Task: estimate the HSE06@PBE result for phenacite-type Ge3N4 (0001) (4.7 Å film).
Answer: calculated smallest direct gap 1.372 eV

Task: estimate the HSE06 result for LaOH (P4/nmm, #129).
Answer: calculated widest gap near the Fermi level 3.429 eV and calculated gap between filled and empty levels 3.429 eV

Q: What does WC give for NiCoCaAs2 (100) (I-4m2, #119) (8.0 Å film) (remark: doubtful)?
A: The net magnetic moment is 0.00 μB per atom.

Q: What does PBEsol give for neutral V(Ta) (site 2 of 2) in SnTa3S6 (P6_3/mcm, #193) (40-atom cell, from the pure elements)?
A: The formation energy is 5.28 eV.

Task: estimate the PBE+D3(BJ) result for I(S) (next to 3 Mo) in VMoS4 (P-6m2, #187) (1 in 16).
Answer: density of states within about 0.4 eV of the Fermi level 0.359 states/eV per atom, spin polarisation near the Fermi level -11.04 %, net spin moment of the cell 1.134 μB and largest spin moment on one atom 0.265 μB

Q: What does PBE give for Sb(Mg) in MgCaF4 (Cmmm, #65) (1 in 4)?
A: The net spin moment of the cell is 1 μB and the largest spin moment on one atom is 0.164 μB.

Q: What does PBE give for MnTiP2 (P-3m1)?
A: The lattice constant a is 3.399 Å, the lattice constant c is 5.755 Å, the density is 4.750 g/cm³, the mean distance to the nearest neighbour is 2.399 Å and the mean distance from Ti to its 6 nearest neighbours is 2.508 Å.

Q: What does PBEsol give for Al2SrSi2 (10-11) (P-3m1, #164) (9.8 Å film)?
A: The work function is 4.21 eV.

Q: What does PBE give for vacancy-ordered double perovskite SnCs2Cl6?
A: The formation energy is -1.53 eV per atom.

Q: What does PBEsol give for CuS (Cmcm, #63)?
A: The density of states within about 0.4 eV of the Fermi level is 0.296 states/eV per atom.

Task: estimate the SCAN result for InY3P3N (P4/mmm, #123) (remark: doubtful: it includes the strain energy of another functional's geometry).
Answer: formation energy -1.15 eV per atom

Task: estimate the PBE result for Ta2GeTe (010) (Imm2, #44) (5.4 Å film) (remark: doubtful: it includes the strain energy of another functional's geometry).
Answer: surface energy 1.68 J/m²

Task: estimate the rSCAN result for Ga2Al2N3P (P3m1).
Answer: density of states within about 0.4 eV of the Fermi level 0.052 states/eV per atom

Q: What does MACE-MPA-0 (machine-learned potential) give for SnZrHfGeO8 (Pmmm, #47)?
A: The volume is 12.2 Å³ per atom.

Task: estimate the PBE result for neutral Se(S) in ordered ZnS0.5Se0.5 (P-4m2, #115) (32-atom cell).
Answer: mean outward shift of the defect site's first shell of neighbours 0.090 Å and largest shift of a host atom 0.090 Å

Q: What does HSE06@PBE give for SnGeSiN4 (Pm, #6)?
A: The calculated widest gap near the Fermi level is 2.832 eV and the calculated gap between filled and empty levels is 2.832 eV.

Q: What does SevenNet-0 (machine-learned potential) give for As(Si) in PdSi (P2_13, #198) (1 in 16)?
A: The substitution energy is 0.54 eV.

Q: What does PET-OMAD-S (machine-learned potential) give for ordered PbSe0.5S0.5 (P4/mmm, #123)?
A: The bulk modulus is 50 GPa.

Q: What does PBE+D3(BJ) give for β-quartz BeF2 (10-11) (10.0 Å film) (remark: doubtful: it includes the strain energy of another functional's geometry)?
A: The surface energy is 0.68 J/m².

Q: What does LDA give for NbZr2C2N (P-3m1, #164)?
A: The density of states within about 0.4 eV of the Fermi level is 0.266 states/eV per atom.

Q: What does PBE+D3 give for beta-HgS (F-43m)?
A: The volume is 25.9 Å³ per atom.
Measurements on it find a volume of 25.05 Å³/atom (diffraction).

Task: estimate the PBEsol result for Ba5Sn3 (Fmmm).
Answer: density of states within about 0.4 eV of the Fermi level 0.641 states/eV per atom

Q: What does PBE+D3(BJ) give for a 2D form of TiS2 (P-3m1, #164) (3 layers) (remark: doubtful)?
A: The density of states within about 0.2 eV of the Fermi level is 0.150 states/eV per atom.

Q: What does PBE give for LuLa3O6 (Cm, #8)?
A: The volume is 15.8 Å³ per atom.

Q: What does PBEsol give for ordered Mg0.5Zn0.5O (10-10) (R-3m, #166) (4.3 Å film)?
A: The surface energy is 1.95 J/m².

Q: What does PBE give for face-centered cubic Ru (111) (13.0 Å film)?
A: The density of states within about 0.2 eV of the Fermi level is 1.228 states/eV per atom.

Q: What does PBE give for PtSeTe (11-20) (P3m1, #156) (5.9 Å film)?
A: The work function is 5.18 eV.

Task: estimate the LDA result for a (100) film of NiSi (about 8 Å thick, with Ge for the outermost Si).
Answer: density of states within about 0.2 eV of the Fermi level 0.587 states/eV per atom

Q: What does MACE-MPA-0 (machine-learned potential) give for GeSiS4 (I-4)?
A: The volume is 24.3 Å³ per atom.

Task: estimate the LDA result for rock-salt YN (Fm-3m).
Answer: bulk modulus 184 GPa

Task: estimate the PBEsol result for Co4FeMn3B4 (Amm2, #38).
Answer: mean distance from Mn to its 15 nearest neighbours 2.447 Å

Q: What does PBE give for SnAuY (10-10) (P6_3mc, #186) (8.2 Å film)?
A: The density of states within about 0.2 eV of the Fermi level is 0.519 states/eV per atom.